Computed values

## Ni3Fe3Cu2 [Cmmm, No. 65]
r²SCAN results
a-axis length: 6.884 Å
unit cell dimension b: 7.346 Å
cell length c: 3.569 Å
ρ_calc: 8.661 g/cm3
mean nearest-neighbour distance: 2.472 Å

## Pb6CdSTe6 [R3m, No. 160]
r²SCAN results
a-axis length: 4.519 Å
cell length c: 77.36 Å
ρ_calc: 7.839 g/cm3
mean nearest-neighbour distance: 3.166 Å
distance from cadmium to the closest atom in its first coordination shell: 3.082 Å
maximum first-shell Cd–neighbour separation r_max: 3.086 Å

## Cd5Mg2Te7 [R3m, No. 160], ε_[0001] = -0.8%, uniaxial
r²SCAN results
a-axis length: 4.632 Å
cell length c: 78.43 Å
ρ_calc: 5.142 g/cm3
mean nearest-neighbour distance: 2.815 Å
distance from cadmium to the closest atom in its first coordination shell: 2.830 Å
maximum first-shell Cd–neighbour separation r_max: 2.839 Å

## IrYF6 [R-3, No. 148]
GGA-PBEsol results
remark: doubtful
a-axis length: 5.633 Å
cell length c: 14.41 Å

## Heusler TaCo2Al
GGA-PBEsol results
a-axis length: 5.887 Å
ρ_calc: 10.61 g/cm3
mean nearest-neighbour distance: 2.549 Å
distance from cobalt to the closest atom in its first coordination shell: 2.549 Å
maximum first-shell Co–neighbour separation r_max: 2.549 Å
experiment: a = 5.927 Å (L2_1 (Heusler))

## Sc4RhCo2Zn [R-3m, No. 166]
r²SCAN results
remark: doubtful: a missing or small moment may come from starting with too little spin, or none
a-axis length: 4.494 Å
cell length c: 22.18 Å

## CsCl-type PtTi, P = 16 GPa
r²SCAN results
a-axis length: 3.093 Å
ρ_calc: 13.63 g/cm3
mean nearest-neighbour distance: 2.679 Å
average distance from the Pt site to its 8 nearest neighbors: 2.679 Å
experiment: PtTi (Pm-3m) at ambient pressure: a = 3.192 Å (diffraction)

## Hf3ZrNi4Ga2Sb2 [C2, No. 5]
HSE results
a-axis length: 8.420 Å
unit cell dimension b: 11.89 Å
cell length c: 5.953 Å
ρ_calc: 9.801 g/cm3
mean nearest-neighbour distance: 2.544 Å
β angle of the conventional unit cell: 135.0 degrees

## Ta2SiSeTe [P3m1, No. 156], ε_[1-100] = +2%, uniaxial
r²SCAN+D3(BJ) results
a-axis length: 3.686 Å
cell length c: 9.365 Å
ρ_calc: 9.100 g/cm3
mean nearest-neighbour distance: 2.595 Å
distance from tellurium to the closest atom in its first coordination shell: 2.830 Å
maximum first-shell Te–neighbour separation r_max: 2.843 Å

## FeZn3O4 [Amm2, No. 38], parallel spins
GGA-PBEsol results
a-axis length: 3.152 Å
unit cell dimension b: 6.494 Å
cell length c: 9.285 Å
ρ_calc: 5.521 g/cm3
mean nearest-neighbour distance: 1.952 Å

## InGaB2P4 [C2, No. 5], Amm2-ordered
HSE results
a-axis length: 3.527 Å
unit cell dimension b: 7.074 Å
cell length c: 10.70 Å
ρ_calc: 4.107 g/cm3
mean nearest-neighbour distance: 2.133 Å

## In3Al3As4P2 [Cm, No. 8], P = 0.5 GPa
r²SCAN results
a-axis length: 15.23 Å
unit cell dimension b: 4.094 Å
cell length c: 9.785 Å
ρ_calc: 4.455 g/cm3
mean nearest-neighbour distance: 2.455 Å
distance from indium to the closest atom in its first coordination shell: 2.533 Å

## Ta8NbV5 [Pm], -3% uniaxial strain along [100]
r²SCAN results
a-axis length: 6.746 Å
unit cell dimension b: 4.618 Å
cell length c: 7.932 Å
ρ_calc: 13.01 g/cm3
mean nearest-neighbour distance: 2.613 Å
distance from niobium to the closest atom in its first coordination shell: 2.610 Å

## Pt3Cu2Al [Cmmm]
GGA-PBEsol results
a-axis length: 3.961 Å
unit cell dimension b: 11.89 Å
cell length c: 6.872 Å
ρ_calc: 15.17 g/cm3
mean nearest-neighbour distance: 2.591 Å

## Ce2GeCl2 [P-3m1, No. 164]
rev-vdW-DF2 results
a-axis length: 4.215 Å
cell length c: 9.057 Å
ρ_calc: 5.050 g/cm3
mean nearest-neighbour distance: 2.898 Å
distance from germanium to the closest atom in its first coordination shell: 2.962 Å
maximum first-shell Ge–neighbour separation r_max: 2.962 Å

## ZrRu3N4 [Cmmm], at 12 GPa
r²SCAN results
a-axis length: 5.635 Å
unit cell dimension b: 8.643 Å
cell length c: 3.260 Å
ρ_calc: 9.423 g/cm3
mean nearest-neighbour distance: 2.113 Å
distance from ruthenium to the closest atom in its first coordination shell: 2.062 Å